DFT results

With r2SCAN meta-GGA, we obtain for YNiGe₂ (Immm) a formation energy from the elements of -0.73 eV atom⁻¹. Calculations on BaLa₂CrS₅ (I4/mcm) with DFT (PBE) yield a volume per atom of 24.4 A^3/atom. When LiRhTiO4 (spinel, Fd-3m) is measured, the density is 4.94 g/cm³ (X-ray). Calculations on LiRhTiO₄ (Imma) with r2SCAN meta-GGA yield a mass density of 4.98 g cm⁻³, a decomposition energy (negative if stable) of -3 meV per atom and a cohesive energy per atom of 5.55 eV atom⁻¹. Calculations on KCu₄Te₄ (R-3m) with r2SCAN meta-GGA yield a calculated E_gap of 0.00 eV. Calculations on LiBi₂OsO₆ (R3) with r2SCAN meta-GGA yield a formation energy from the elements of -1.38 eV atom⁻¹. With r2SCAN+U fit to orders, Monte Carlo, we obtain for RbPtCrF₆ (F-43m) a Curie temperature from exchange parameters fitted to energies of magnetic configurations of 213 K. With r2SCAN+rVV10, we obtain for Cs₂CuNbSe₄ (Fddd) a bulk elastic modulus of 20 GPa. In experiments on the (211) surface of Nb (Im-3m), the work function is 4.45 eV ((211) face). Calculations on the (211) surface of Nb (Im-3m) with r2SCAN meta-GGA yield a work function of 3.81 eV.